Calculated properties

AlTaO4 in Cmc21, No. 36
functional: SevenNet-l3i5 (machine-learned potential)
energy of formation: -2.70 eV/atom

Ni2GeSi in Pmm2
functional: PET-OMat-S (machine-learned potential)
energy of formation: -0.30 eV/atom

PbAl2ZrSe6 in I-42m, No. 121
functional: PBE
energy of formation: -0.59 eV/atom

GaInSb2Te6, 2D form
functional: LDA
energy of formation: -0.11 eV/atom

Ag2Se in I4/mmm, No. 139
functional: r2SCAN
energy of formation: -0.09 eV/atom
measured: Ag2Se (P212121): formation enthalpy = -43 kJ/mol (298 K, thermochemical tables)

TiCoAl2 in P3m1, No. 156
functional: SevenNet-l3i5 (machine-learned potential)
remark: doubtful: it relaxed to a cell whose proportions differ from the given one's by over 8%
energy of formation: -0.18 eV/atom

Cr2Tl in I4/mmm, No. 139
functional: SevenNet-0 (machine-learned potential)
energy of formation: 0.58 eV/atom

NaFeSn in P63/mmc
functional: RPBE
remark: not the ground state; doubtful: it includes the strain energy of another functional's geometry
energy of formation: 0.30 eV/atom

Ba2ZrMnO6 in P4/mmm
functional: PBE
energy of formation: -2.70 eV/atom

Ga2AlP2As in P3m1, No. 156
functional: PET-MAD-S 1.6 (machine-learned potential)
energy of formation: -0.56 eV/atom

Al2AsP in P3m1, No. 156
functional: LDA
energy of formation: -0.52 eV/atom

o-Fe3B
functional: SevenNet-0 (machine-learned potential)
energy of formation: -0.30 eV/atom

Mg2PI in P3m1, No. 156
functional: PET-OMAD-S (machine-learned potential)
energy of formation: -0.64 eV/atom

PtNi3Ge2Si2 in Pm
functional: MACE-MPA-0 (machine-learned potential)
energy of formation: -0.43 eV/atom

CaSn2AsBi in P3m1
functional: PW91
remark: doubtful: it includes the strain energy of another functional's geometry
energy of formation: -0.22 eV/atom

YNbO4 in P-4m2
functional: PBE
energy of formation: -2.96 eV/atom

WMoGeSi3 in P4mm, No. 99
functional: LDA+SOC
remark: doubtful: it includes the strain energy of another functional's geometry
energy of formation: -0.38 eV/atom

Ba2SrTi3O9 in Amm2, No. 38
functional: AM05
remark: doubtful: it includes the strain energy of another functional's geometry
energy of formation: -3.12 eV/atom

HfGe3Si2N8 in C2
functional: PET-MAD-S 1.6 (machine-learned potential)
energy of formation: -0.71 eV/atom

LaPb2TaO6 in Pmm2
functional: PBE
remark: doubtful: it includes the strain energy of another functional's geometry
energy of formation: -2.21 eV/atom

PbGeSTe in Pmmn, No. 59
functional: PBE
energy of formation: -0.27 eV/atom

K2TaNbO6 in Amm2, No. 38
functional: SevenNet-l3i5 (machine-learned potential)
energy of formation: -2.56 eV/atom

B2AlP3 in P3m1, No. 156
functional: PBEsol
energy of formation: -0.24 eV/atom

PtMg2 in Fm-3m, No. 225
functional: PBEsol
energy of formation: -0.56 eV/atom
measured: PtMg2 (I4/mcm): formation enthalpy = -195.6 kJ/mol (powder, 298 K, solution calorimetry in tin)